First-principles data

compound	space group	system	lab value	method	remark	result
PdPtSi₂	#11	-1% isotropic strain within the (001) plane	-	MACE-MPA-0 (machine-learned potential)	-	volume 14.8 Å³/atom
Ga₂NP	#156	uniaxially strained by -1.5% along [11-20]	-	PBE	-	lattice constant a 3.558 Å; lattice constant c 17.67 Å; density 4.791 g/cm³; mean distance to the nearest neighbour 2.094 Å; shortest distance from N to its first shell of neighbours 1.966 Å; longest distance from N to its first shell of neighbours 2.140 Å
SnGeO4	I-4m2	-	-	PBE	-	volume 12.5 Å³/atom
ordered Mg₀.₅Zn₀.₅Cl₂	#12	(100) in-plane biaxial strain of +3.6%, no out-of-plane cell relaxation	-	LDA	doubtful	hole mass (harmonic mean over directions) 1.268 m_e
VMoSe2Te2	-	sheet	-	PBE	-	formation energy -0.46 eV/atom
alpha-Ge₃N₄	-	-0.8% isotropic strain within the (0001) plane	unstrained Ge3N4 (Fd-3m): highest zone-centre phonon 856 cm⁻¹ (powder, Raman spectroscopy)	r²SCAN	without LO-TO splitting	highest zone-center phonon frequency 909 cm-1
Ga2SeS	-	sheet, +2% biaxial strain in its plane	-	r²SCAN	-	electron affinity 4.11 eV
ordered W₀.₅Mo₀.₅SeTe	#187	+0.5% isotropic strain within the (0001) plane	-	HSE06@PBE	doubtful: the step to a band edge, which was taken from another method's bands, may not hold here	theoretical band gap 0.92 eV
NiPdCoFe₃	#8	uniaxially strained by -1.2% along [001]	-	PBEsol	-	density of states within about 0.2 eV of the Fermi level 0.822 states/eV per atom; spin polarisation near the Fermi level -55.14 %; largest spin moment on one atom 2.684 μB; energy relative to the unstrained cell 1.164 meV/atom; uniaxial stress, positive in tension -2.949 GPa
CsO₃Cl	#31	-	CsO3Cl (R3m): density 3.57 g/cm³	PBE	-	lattice constant a 6.554 Å; lattice constant b 4.709 Å; lattice constant c 6.900 Å; density 3.374 g/cm³; mean distance to the nearest neighbour 1.869 Å; shortest distance from Cl to its first shell of neighbours 1.510 Å
T′-CuNd₂O₄	-	-	a = 3.938, c = 12.14 Å (20 K, diffraction), density 7.3 g/cm³ (tetragonal)	PBE	-	lattice constant a 3.953 Å; lattice constant c 11.98 Å; density 7.379 g/cm³; mean distance to the nearest neighbour 2.178 Å; shortest distance from O to its first shell of neighbours 1.976 Å; longest distance from O to its first shell of neighbours 2.329 Å
CrPtO₂	#12	uniaxially strained by +1.2% along [001]	-	PBEsol	-	longest distance from Pt to its first shell of neighbours 2.015 Å; mean transverse strain -0.457 %
vulcanite CuTe	Pmmn	-	formation enthalpy -23.6 kJ/mol (powder, 298 K, emf)	MACE-MPA-0 (machine-learned potential)	doubtful: it includes the strain energy of another functional's geometry	formation energy -0.08 eV/atom
6H-CdI₂	#164	-1.5% isotropic strain within the (0001) plane	CdI2 (P63mc): band gap 3.2 eV (an indirect gap, at an unstated temperature, by optical absorption, on a single crystal)	PBE+D3	-	theoretical band gap 2.08 eV
SnLi₂Mn	#225	-	-	PET-OMat-S (machine-learned potential)	-	shear modulus (Hill average) 19.45 GPa; Young's modulus (Hill average) 50.12 GPa; elastic constant C11 42.81 GPa; elastic constant C12 37.85 GPa; elastic constant C44 53.50 GPa; Poisson's ratio (Hill average) 0.288
fluorite-type CoSi2	Fm-3m	-2.25% biaxial strain in the (110) plane	-	revPBE	-	density of states within about 0.2 eV of the Fermi level 0.352 states/eV per atom; mean Fermi velocity 7.187 10⁵ m/s; energy relative to the unstrained cell 13.70 meV/atom; mean in-plane stress, positive in tension -7.704 GPa